Calculated properties

According to B3LYP, Ge4S2SeTe in Cm (at 0.5 GPa) has a theoretical minimum direct band gap of 0.964 eV.
At the HSE06 level, NiSn in P21/m (on the lattice of CuSn) shows a minimum optical phonon frequency ω_min at the Γ point (imaginary modes negative) of -37.24 cm^-1.
According to OFR2, Hf3ZrCN3 in Pm-3m has an average volume per atom of 11.8 Å³ per atom.
At the Stillinger-Weber (force field) level, CdZn4S5 in R3m shows an average volume per atom of 20.7 Å³ per atom.
According to PBEsol, Ag1 F5 Rb2 in P4/mmm has a C33 of 48.82 GPa, a C44 of 5.41 GPa, a VRH Poisson's ratio of 0.338, a longitudinal wave speed cL in a polycrystal of 2.681 km/s, a polycrystalline shear wave velocity of 1.327 km/s and a Debye temperature derived from elastic moduli of 164.4 K.
According to WC, half-Heusler LiMgBi in F4̄3m has a theoretical minimum direct band gap of 0.502 eV. Experiment gives LiMgBi (F-43m) a band gap of 0.4 eV (antifluorite type).
According to PBEsol+DMFT, VRhPtZn in I-4m2 has a largest persistent d-electron local moment in the paramagnet of 0.747 Bohr magnetons, a maximum short-time (τ = 0) d-shell moment of 1.980 Bohr magnetons and a QP mass enhancement of 1.569.
According to MACE-MPA-0 (machine-learned potential), ScAsO₄ (scandium orthoarsenate) in I4₁/a has an average volume per atom of 10.8 Å³ per atom.
According to PBEsol, Ge1 Rb2 Te4 Zn1 in I4̄2m (remark: without LO-TO splitting) has a top zone-centre optical mode of 228 cm^-1.
According to PBEsol, Al5 Ni1 Pd4 in P4/mmm has a DOS near EF (about ±0.2 eV) of 0.332 states/eV per atom, a Voigt–Reuss–Hill shear modulus of 57.43 GPa, a Young's modulus E in the Hill approximation of 155.0 GPa, a C11 of 206.4 GPa, a C12 of 150.9 GPa and a C13 of 155.1 GPa.
At the optPBE-vdW level, Sr2CuAg3Te4 in C222 shows a maximum phonon frequency at Γ (simulation cell) of 130.0 cm^-1 and an E_mix (ref. SrAg₂Te₂ and SrCu₂Te₂, both I4/mmm) of 15.15 meV atom⁻¹.
According to r2SCAN, wurtzite aluminium antimonide in P6₃mc (-2.25% equibiaxial strain in (0001)) (remark: without LO-TO splitting) has a top zone-centre optical mode of 333 cm^-1. When unstrained AlSb (F-43m) is measured, the highest zone-centre phonon is 319 cm⁻¹ (infrared reststrahlen reflectivity).
According to HSE06, Ru2GeO in R3m has a formation enthalpy of -0.19 eV per atom.
According to r2SCAN+rVV10, Ge3 S2 Se1 in C2/c has an average volume per atom of 20.3 Å³ per atom.
At the HSE06 level, As2 K3 Na2 Rb1 in P3m1 (uniaxially strained by -3% along [112̄0], zero transverse strain) shows a theoretical VBM–CBM gap of 0.70 eV.
At the HISS level, CuAu-ordered CuInS2 in P-4m2 (+1% biaxial strain in the (001) plane) shows a theoretical VBM–CBM gap of 1.73 eV. Experimentally, unstrained CuInS2 (I-42d) has a band gap of 1.39 eV (powder, diffuse reflectance).